CaHOF in R3m, no. 160 by r²SCAN+D4 (remark: without LO-TO splitting) -> highest-frequency Γ mode without LO–TO splitting 3662 cm⁻¹
titanium nitride iodide (TiNI) in P4/nmm, no. 129 by vdW-DF2 (remark: without LO-TO splitting) -> highest-frequency Γ mode without LO–TO splitting 605 cm⁻¹
SbBr3 in P-1 by r²SCAN+D3(BJ) (remark: without LO-TO splitting) -> highest-frequency Γ mode without LO–TO splitting 228 cm⁻¹
Fe2Pd3Zn in P4/mmm by HSE06 (remark: without LO-TO splitting) -> highest-frequency Γ mode without LO–TO splitting 225 cm⁻¹
Ge5SSe3Te in R3m, no. 160, biaxially strained by +0.5% in the (0001) plane by PBEsol (remark: without LO-TO splitting) -> highest-frequency Γ mode without LO–TO splitting 232 cm⁻¹
bismuth oxyselenide (Bi2O2Se) in I4/mmm, no. 139 by r²SCAN (remark: without LO-TO splitting) -> highest-frequency Γ mode without LO–TO splitting 433 cm⁻¹
CrB-type YGe in Cmcm, -1.2% uniaxial strain along [100] by PET-OMat-S (machine-learned potential) (remark: without LO-TO splitting) -> highest-frequency Γ mode without LO–TO splitting 206 cm⁻¹
SnGeHgO2Cl2 in Cm, no. 8 by PBEsol (remark: without LO-TO splitting) -> highest-frequency Γ mode without LO–TO splitting 507 cm⁻¹
CsKLi4AsP in Pmm2, on the lattice of CsRbLi4AsP by PET-MAD-S 1.6+D3(BJ) (machine-learned potential) (remark: without LO-TO splitting) -> highest-frequency Γ mode without LO–TO splitting 475 cm⁻¹
La2Rh6BC in Fm-3m, no. 225 by PBEsol (remark: without LO-TO splitting) -> highest-frequency Γ mode without LO–TO splitting 592 cm⁻¹
2H delafossite YCuO2, biaxially strained by +0.8% in the (10-10) plane by PBEsol (remark: without LO-TO splitting) -> highest-frequency Γ mode without LO–TO splitting 716 cm⁻¹
iridium gallium aluminum boride (Ir4Ga4AlB) in C2/m, no. 12 by r²SCAN (remark: without LO-TO splitting) -> highest-frequency Γ mode without LO–TO splitting 712 cm⁻¹
CuC4N3 in Ima2, no. 46, in the AgC4N3 lattice by rVV10 (remark: without LO-TO splitting) -> highest-frequency Γ mode without LO–TO splitting 2142 cm⁻¹
wurtzite magnesium telluride in P63mc, no. 186, shear strain of +3% between the [11-20] and [0001] directions by r²SCAN (remark: without LO-TO splitting) -> highest-frequency Γ mode without LO–TO splitting 266 cm⁻¹
indium gallium aluminum antimonide (InGa2AlSb4) in Amm2, no. 38 by PBEsol (remark: without LO-TO splitting) -> highest-frequency Γ mode without LO–TO splitting 309 cm⁻¹
NaYSSe in R3m, no. 160 by HISS (remark: without LO-TO splitting) -> highest-frequency Γ mode without LO–TO splitting 270 cm⁻¹
silicon carbide (SiC) in P3m1, no. 156 by HSE06 (remark: without LO-TO splitting) -> highest-frequency Γ mode without LO–TO splitting 958 cm⁻¹; vs experiment: SiC (3-layer polytype, F-43m): highest zone-centre phonon 795 cm⁻¹ (Raman)
VSiO2 in R-3m, no. 166 by SevenNet-l3i5 (machine-learned potential) (remark: without LO-TO splitting) -> highest-frequency Γ mode without LO–TO splitting 1152 cm⁻¹
intermetallic Sc4RuAg3 in P4/mmm, no. 123 by PBEsol (remark: without LO-TO splitting) -> highest-frequency Γ mode without LO–TO splitting 293 cm⁻¹
scandium gallium aluminum nitride (Sc3GaAlN5) in I4mm, no. 107 by PET-OMat-S (machine-learned potential) (remark: without LO-TO splitting) -> highest-frequency Γ mode without LO–TO splitting 744 cm⁻¹
Mn4BC in I422, no. 97 by LDA (remark: without LO-TO splitting) -> highest-frequency Γ mode without LO–TO splitting 654 cm⁻¹
La3O4Cl in P4/mmm, no. 123 by PET-MAD-S 1.6 (machine-learned potential) (remark: without LO-TO splitting) -> highest-frequency Γ mode without LO–TO splitting 503 cm⁻¹
AgHg2BSe4 in I-4, -0.8% biaxial strain in the (001) plane by r²SCAN (remark: without LO-TO splitting) -> highest-frequency Γ mode without LO–TO splitting 537 cm⁻¹
indium monosulfide (InS) in R-3m, no. 166, shear strain of +1.5% between the [11-20] and [0001] directions by rVV10 (remark: without LO-TO splitting) -> highest-frequency Γ mode without LO–TO splitting 276 cm⁻¹; vs experiment: unstrained InS (Pnnm): highest zone-centre phonon 317.6 cm⁻¹ (single crystal, 300 K, Raman scattering)
BeCu2SnSeS3 in P1, no. 1, under 20 GPa pressure by HSE06 (remark: without LO-TO splitting) -> highest-frequency Γ mode without LO–TO splitting 698 cm⁻¹
Ni2AgCuIn2 in P3m1, -2% biaxial strain in the (11-20) plane by r²SCAN (remark: without LO-TO splitting) -> highest-frequency Γ mode without LO–TO splitting 225 cm⁻¹
BaRh2GeAs in I4mm, no. 107, +3% biaxial strain parallel to (001), zero out-of-plane strain by HSE06 (remark: without LO-TO splitting) -> highest-frequency Γ mode without LO–TO splitting 239 cm⁻¹
calcium magnesium phosphide (CaMg2P2) in P-3m1, no. 164 by MACE-MPA-0 (machine-learned potential) (remark: without LO-TO splitting) -> highest-frequency Γ mode without LO–TO splitting 311 cm⁻¹
intermetallic Sr2CuAl in R3m, no. 160, in the Sr2PtAl lattice by PET-OMat-S (machine-learned potential) (remark: without LO-TO splitting) -> highest-frequency Γ mode without LO–TO splitting 248 cm⁻¹
Mg2SnGeSe6 in R3, no. 146 by r²SCAN (remark: without LO-TO splitting) -> highest-frequency Γ mode without LO–TO splitting 253 cm⁻¹
SrCa2SSe2 in Immm, no. 71, biaxially strained by -2.4% in the (001) plane by PET-MAD-S 1.6 (machine-learned potential) (remark: without LO-TO splitting) -> highest-frequency Γ mode without LO–TO splitting 251 cm⁻¹
Cd3ZnS3Te in P3m1, no. 156, biaxially strained by -1.5% in the (0001) plane by PBEsol (remark: without LO-TO splitting) -> highest-frequency Γ mode without LO–TO splitting 320 cm⁻¹